When CuRuCoNi in F-43m, cubic is calculated with DFT (PBEsol), the formation energy per atom is 0.31 eV atom⁻¹.
When GaAl5P3Sb3 in Cm, monoclinic (ε_[010] = -1%, uniaxial) is calculated with PET-OMat-S (machine-learned potential), the E(ε) − E(0) is 0.621 meV/atom and the uniaxial stress (tension positive) is -0.798 GPa.
When ordered Cd0.5Hg0.5Se0.5Te0.5 in R3m, rhombohedral is calculated with MACE-MPA-0 (machine-learned potential) (remark: without LO-TO splitting), the top zone-centre optical mode is 141 cm-1.
When ordered TaW0.5Mo0.5C2 in Amm2, orthorhombic is calculated with PET-OMat-S (machine-learned potential), the cell volume per atom is 11.0 A^3/atom.
We ran DFT (PBE) on ordered ZnS0.5Se0.5 in P3m1, trigonal and found that its cell volume per atom is 21.8 A^3/atom.
We ran r2SCAN meta-GGA on GaSb in F-43m, cubic (same cell size and shape as InSb) and found that its theoretical bandgap is 0.00 eV. As measured, unstrained GaSb (zincblende, F-43m) has a band gap of 0.75 eV (300 K).
When SnReSe4 in P2/m, monoclinic is calculated with r2SCAN meta-GGA, the magnetization M is 0.23 Bohr magnetons per atom.
We ran PW91 on VTaO4 in Cmmm, orthorhombic and found that its cell volume per atom is 11.2 A^3/atom.
We ran DFT (PBEsol) on rock-salt CsCl and found that its cell volume per atom is 41.1 A^3/atom. Experimentally, it has a volume of 43.24 Å³/atom (diffraction).
When RuCrCoSi in F-43m, cubic is calculated with DFT (PBEsol), the cell volume per atom is 11.8 A^3/atom.
When Mg3S2Te in P3m1 is calculated with DFT (PBE), the hole effective mass (harmonic mean over directions) is 0.459 m0.
When AuCuNiSn in F-43m, cubic is calculated with AM05, the cell volume per atom is 15.0 A^3/atom.